[HSE06 hybrid DFT] zinc blende AlAs: calculated least direct gap = 2.88 eV, calculated band gap with spin-orbit coupling = 1.99 eV; vs experiment: smallest direct gap 3.13 eV (Γ point), band gap 2.16 eV
[HSE06+D3] BiO2 (C2/c): calculated least direct gap = 2.63 eV, calculated band gap with spin-orbit coupling = 2.56 eV, density = 9.78 g/cm³, energy above competing phases = 9 meV/atom; vs experiment: optical gap 2.0 eV (monoclinic, powder, UV-Vis diffuse reflectance), optical gap 2.0 eV (at an unstated temperature)
[HSE06 hybrid DFT] Ga2SnTe (I-42d): calculated least direct gap = 0.60 eV
[HSE06 hybrid DFT] BaPd(NO2)4·H2O (P21/c): calculated least direct gap = 3.87 eV
[HSE06 hybrid DFT] Cs2HfO3 (Cmcm): calculated least direct gap = 5.45 eV, calculated band gap with spin-orbit coupling = 5.41 eV
[HSE06 hybrid DFT] orthorhombic MgSnN2: calculated least direct gap = 2.30 eV, calculated band gap with spin-orbit coupling = 2.30 eV; vs experiment: MgSnN2 (alloy, Fm-3m): band gap 2.3 eV
[HSE06 hybrid DFT] CaAgAsO4 (Pnma): calculated least direct gap = 3.45 eV
[HSE06 hybrid DFT] Cs2Ag2SnTe4 (C222): calculated least direct gap = 1.08 eV, calculated band gap with spin-orbit coupling = 0.93 eV